Q: What does HSE06+D3(BJ) give for S5 Se1 Sn3 (P3m1) (+1.5% biaxial strain in the (0001) plane, other dimensions held)?
A: The theoretical band-gap energy is 1.74 eV.

Task: estimate the r²SCAN+SOC result for the strontium lutetium silver selenide SrLuAgSe<sub>3</sub> (C2/m) (remark: doubtful: it includes the strain energy of another functional's geometry).
Answer: formation enthalpy -1.70 eV per atom

Q: What does PET-MAD-S 1.6 (machine-learned potential) give for the potassium thallium lead bromide KTlPb<sub>2</sub>Br<sub>6</sub> (R3)?
A: The volume is 38.5 Å³ per atom.

Task: estimate the optB88-vdW result for the tantalum tungsten molybdenum arsenide TaW<sub>2</sub>MoAs<sub>4</sub> (Amm2).
Answer: N(E) within ~0.2 eV of E<sub>F</sub> 0.441 states/eV per atom

Task: estimate the r2SCAN meta-GGA result for Nb1 P2 Sb2 Ti3 (P3m1) (-1.5% uniaxial strain along [0001]) (remark: without LO-TO splitting).
Answer: highest optical phonon frequency at Γ 414 cm-1

Task: estimate the optPBE-vdW result for Cd3 Ga1 In2 S3 Sb3 (Cm).
Answer: formation enthalpy -0.39 eV per atom

Task: estimate the HISS result for Cd3 S2 Se2 Zn1 (R3m).
Answer: volume 20.4 Å³ per atom

Task: estimate the DFT-LDA result for Cl1 Li1 Na2 O1 (P4/mmm).
Answer: electron band mass 0.38 m_e

Q: What does r²SCAN+D3(BJ) give for Hf3 Se2 Te4 (P-3m1)?
A: The B<sub>0</sub> is 28 GPa.

Task: estimate the r2SCAN meta-GGA result for the iron cobalt nickel silicide Fe<sub>6</sub>Co<sub>2</sub>NiSi<sub>3</sub> (Imm2).
Answer: mass per unit volume 7.574 g/cm³, average nearest-neighbor distance 2.403 Å, lattice constant a 3.949 Å, lattice parameter b 11.85 Å, lattice parameter c 5.583 Å and average bond length from Co to its 8 closest atoms 2.407 Å

Task: estimate the rev-vdW-DF2 result for Ge1 Li2 S4 Zn1 (I-42m) (remark: doubtful).
Answer: orientationally averaged effective hole mass (harmonic average) 1.432 m_e

Q: What does r2SCAN meta-GGA give for Ge2 Mg1 S2 Se1 (Immm)?
A: The volume is 20.0 Å³ per atom.

Q: What does MACE-MPA-0 (machine-learned potential) give for Mg5 S1 Se4 (I4/mmm)?
A: The lowest zone-center optical phonon frequency (negative if imaginary) is 65.42 cm-1.

Task: estimate the MACE-MPA-0 (machine-learned potential) result for intermetallic TaNb<sub>2</sub>Rh<sub>3</sub> (P4/mmm) (remark: without LO-TO splitting).
Answer: highest optical phonon frequency at Γ 193 cm-1

Task: estimate the HSE06 hybrid DFT result for TiRhP (P-62m) (remark: doubtful: it includes the strain energy of another functional's geometry).
Answer: formation enthalpy -1.32 eV per atom

Q: What does r²SCAN+D3(BJ) give for S3 Te1 W2 (P3m1)?
A: The theoretical minimum direct energy gap is 1.038 eV.

Task: estimate the DFT-LDA result for Cd3 Mg3 Se5 Te1 (P3m1) (-2.4% uniaxial strain along [0001], other dimensions held).
Answer: axial stress under uniaxial loading (tensile positive) -1.837 GPa

Task: estimate the B3PW91 result for vacancy-ordered double perovskite rubidium hexabromotitanate(IV).
Answer: theoretical band-gap energy 2.99 eV

Task: estimate the MACE-MPA-0 (machine-learned potential) result for the hafnium indium nitride Hf<sub>2</sub>InN (R3m).
Answer: stiffness matrix element C44 80.04 GPa, Poisson's ratio (Hill) 0.287, longitudinal sound velocity v<sub>l</sub> (polycrystalline) 4.637 km s⁻¹, v<sub>t</sub> (polycrystal) 2.533 km s⁻¹ and Debye temperature Θ<sub>D</sub> from the average sound velocity 328.2 K

Q: What does PET-MAD-S 1.6 (machine-learned potential) give for S5 Te3 Zn8 (P3m1)?
A: The B<sub>0</sub> is 62 GPa.

Task: estimate the r2SCAN meta-GGA result for intermetallic ZrTa<sub>3</sub>Zn<sub>2</sub> (Fmm2).
Answer: electron-phonon coupling constant λ 0.963 and electronic mean free path at T = 300 K 1.980 nm

Task: estimate the HSE06 hybrid DFT result for F1 O3 Se1 Y1 (P2<sub>1</sub>/m) (-0.75% uniaxial strain along [100]).
Answer: theoretical minimum direct energy gap 5.628 eV

Q: What does DFT-LDA give for C2 Ge1 Si1 (P-6m2) (+1% uniaxial strain along [1-100])?
A: The theoretical minimum direct energy gap is 1.614 eV.

Task: estimate the r²SCAN+rVV10 result for Ba4 O1 S3 (C2/m).
Answer: electron band mass 0.58 m_e

Q: What does MACE-MPA-0 (machine-learned potential) give for Au1 C2 S1 V4 (P-6m2)?
A: The volume is 11.8 Å³ per atom.

Q: What does DFT (PBEsol) give for alpha-tungsten diphosphide (+3% uniaxial strain along [100])?
A: The volume is 14.7 Å³ per atom.
As measured, unstrained WP2 (C2/m) has a volume of 14.60 Å³/atom (diffraction).

Q: What does DFT-LDA give for intermetallic NiIr<sub>3</sub>Co<sub>4</sub> (C222)?
A: The magnetic moment per atom is 0.64 μB per atom.

Task: estimate the DFT (PBEsol) result for MnTe (F-43m) (on the lattice of MgTe).
Answer: magnetic moment per atom 2.49 μB per atom

Q: What does r2SCAN meta-GGA give for Bi1 Cu1 O1 Te1 (P4/nmm) (-1.5% uniaxial strain along [100]) (remark: without LO-TO splitting)?
A: The highest optical phonon frequency at Γ is 384 cm-1.

Q: What does HSE12s give for the hafnium zirconium tin sulfide HfZrSnS<sub>6</sub> (P312)?
A: The theoretical band-gap energy is 1.22 eV.

Task: estimate the DFT-LDA result for intermetallic Sr<sub>2</sub>PdZn (R3m).
Answer: theoretical band-gap energy 0.00 eV

Task: estimate the vdW-DF3-opt2 result for the iridium silicide Ir<sub>3</sub>Si (I4/mcm).
Answer: N(E) within ~0.4 eV of E<sub>F</sub> 0.610 states/eV per atom